formula	symmetry	system	theory	remark	VBM depth below vacuum [eV]	experiment
(11-20)-oriented SrPbCl4 surface	#166	slab thickness = 5.0 Å	PBE0@PBE	-	8.30	-
(11-20)-oriented w-AlN surface	-	slab thickness = 6.3 Å	vdW-DF-cx	-	5.89	AlN (P63mc): ionisation energy = 9.5 eV (air-exposed epitaxial film, unchanged after sputter and anneal, synchrotron ARUPS)
(10-10)-oriented WZ GaAs surface	-	slab thickness = 13.8 Å	PBEsol	-	4.87	GaAs (phase not stated): ionisation energy = 5.47 eV (photothreshold)
(11-20)-oriented ordered PbSe0.2Te0.8 surface	#166	slab thickness = 9.0 Å	HSEsol	-	5.12	-
rhombohedral WS2	-	freestanding sheet, 2-layer	rSCAN	doubtful	5.44	WS2 (R3m): ionisation energy = 5.74 eV (film, 1 layer)
BiSb3Se3Te3	#8	freestanding sheet, thickness 1 layer	PBE+D3(BJ)	doubtful	5.52	-
As2Se3	C2/m	sheet, 2 layers	PBE0@PBE	-	5.75	-
ZrS2	-	sheet, under +1% of biaxial strain in its plane	revPBE	-	6.42	-
Rh2O3	R-3c	(0001) surface, 9.4 Å film	revTPSS	-	4.94	-
(001)-oriented anosovite-type Ta3N5 surface	-	slab thickness = 5.2 Å	PBE0@PBE	-	6.22	Ta3N5 (orthorhombic, Cmcm): ionisation energy = 6.2 eV (nanostructure, UPS)
WMoSe4	Pmmn	sheet, 3 layers	HSE06@PBE	-	5.05	-
LiOH	-	neutral Li vacancy defect (VLi) in a sheet, calculated in a cell of 24 atoms	LDA	-	5.63	-
(010)-oriented ordered Mg0.25Zn0.75O surface	#8	slab thickness = 4.9 Å	RPBE	-	5.31	-
Ga6Se5S	-	freestanding sheet	SCAN	doubtful	6.20	-
WSeTe	#164	freestanding sheet, 2-layer	rVV10	-	4.28	-
(100)-oriented CeO2 surface	#141	slab thickness = 8.5 Å	HSE06	-	6.12	CeO2 (Fm-3m): ionisation energy = 8.1 eV (film, (100) face, photoelectron spectroscopy)
(010)-oriented ordered CdSe0.2Te0.8 surface	#160	slab thickness = 6.8 Å	r2SCAN	-	5.52	-
(11-20)-oriented ordered Ga0.5Al0.5P0.5Sb0.5 surface	#156	slab thickness = 4.1 Å	PBEsol	-	5.47	-
Bi2TeSSe	-	freestanding sheet	PBEsol	-	5.91	-
ordered InSe0.5S0.5	#160	freestanding sheet, thickness 1 layer	PBE+D3(BJ)	doubtful	6.31	-
(110)-oriented cubic CdS surface	#216	slab thickness = 10.3 Å	r2SCAN	-	6.21	CdS (phase not stated): ionisation energy = 6.7 eV (single crystal, (110) face, 1x1 surface)
(010)-oriented LuScAlN3 surface	#44	slab thickness = 9.0 Å	PBE	-	3.50	-
(11-20)-oriented ordered PbS0.5Se0.5 surface	#166	slab thickness = 8.6 Å	PBEsol	-	4.64	-
Cu2SO4	#70	freestanding sheet, 3-layer	PBEsol+D3(BJ)	-	5.17	-
(110)-oriented γ-CuI surface	-	slab thickness = 18.9 Å	HSE03	-	5.42	CuI (F-43m): ionisation energy = 6 eV (photoemission threshold)
CdSe	-	(10-10) slab, film thickness ~11 Å	PBEsol	-	5.61	-
(11-20)-oriented ordered In0.5Ga0.5P surface	#156	slab thickness = 8.0 Å	LDA	-	5.56	-
(11-20)-oriented TiSiC2 surface	#156	slab thickness = 4.9 Å	RPBE	-	4.11	-
MgZnSe2	R-3m	(10-10) surface, 6.6 Å film	PBEsol+D3(BJ)	-	4.92	-
MoSeTe	#186	freestanding sheet, 2-layer	PBE+D3(BJ)	doubtful	4.16	-
(100)-oriented SrPbZrTiO6 surface	#82	slab thickness = 11.4 Å	r2SCAN	-	6.04	-
(010)-oriented Ga3P2As surface	#44	slab thickness = 17.5 Å	HSE06@PBE	-	5.51	-